DFT results

1. Co3PdRh (Cmmm): PET-OMat-S (machine-learned potential) bulk modulus K 177 GPa
2. AlRu4Ta3 (Cmmm): HSE06 calculated energy gap 0.00 eV
3. ordered Mg0.25Hg0.375Zn0.375Te (P3m1): B1WC calculated energy gap 0.97 eV
4. KRbO (P4/nmm): RPA@r2SCAN formation enthalpy -1.06 eV atom⁻¹
5. AuBiOTe (Cmme), at 4.5 GPa: PBEsol+D3(BJ) density of states within about 0.2 eV of the Fermi energy 0.029 states/eV per atom
6. CoLa2NiO6 (R-3): r2SCAN wavenumber of the lowest-lying optical phonon at the Brillouin zone centre (negative if imaginary) 80.20 cm-1
7. ordered GaTe0.5S0.5 (C2/m): HSE06+D3 atomic volume 26.9 A^3/atom
8. Au3BaGe (I4mm): SevenNet-l3i5 (machine-learned potential) atomic volume 24.4 A^3/atom
9. HfIrRh2 (P4/mmm): PBEsol wavenumber of the lowest-lying optical phonon at the Brillouin zone centre (negative if imaginary) 123.0 cm-1, phonon contribution to the basal-plane electrical resistivity at 300 K 10.68 μΩ-cm, e-ph resistivity at 300 K (I ∥ c) 8.889 μΩ-cm, e-ph coupling constant 0.329, mean free path of electrons at 300 K 9.070 nm
10. EuZn3In (I4mm): HSEsol wavenumber of the lowest-lying optical phonon at the Brillouin zone centre (negative if imaginary) 41.08 cm-1
11. zirconium germanate (ZrGeO4) (I4_1/amd): optB88-vdW atomic volume 12.2 A^3/atom [expt.: ZrGeO4 (I41/a): volume = 10.41 Å³/atom (diffraction)]
12. Ge5SSe2Te2 (Cm): PBEsol bulk modulus K 46 GPa